1. TaSn₂ [P6₂22], (0001) slab, 9.8 Å thin film: r²SCAN+SOC computed E_gap 0.00 eV
2. Sr₂Hg₃Al [P6̄m2]: AM05 computed E_gap 0.00 eV
3. YScSe2 [R3m], (11-20) surface, 7.6 Å film: BEEF-vdW computed E_gap 0.00 eV
4. tetragonal double perovskite Cs₂AgAuCl₆: HSE06 computed E_gap 1.82 eV
5. Sr₃MnN₃ [P6₃/m], (0001) slab, 13.0 Å thin film: r2SCAN computed E_gap 0.00 eV
6. scandium(III) sulfide (Sc₂S₃) [P3̄m1]: HSE06+D3 computed E_gap 2.62 eV [observed: Sc2S3 (Fddd): band gap = 2.53 eV (powder, diffuse reflection spectroscopy)]
7. cadmium telluride (CdTe) [Pnma], (110) slab, 7.9 Å thin film: HSE06 computed E_gap 2.16 eV [observed: bulk CdTe (sphalerite, F-43m): band gap = 1.5 eV (at Γ)]
8. V3Mo [Cmcm], (010) surface, 12.6 Å film: HSE06 computed E_gap 0.00 eV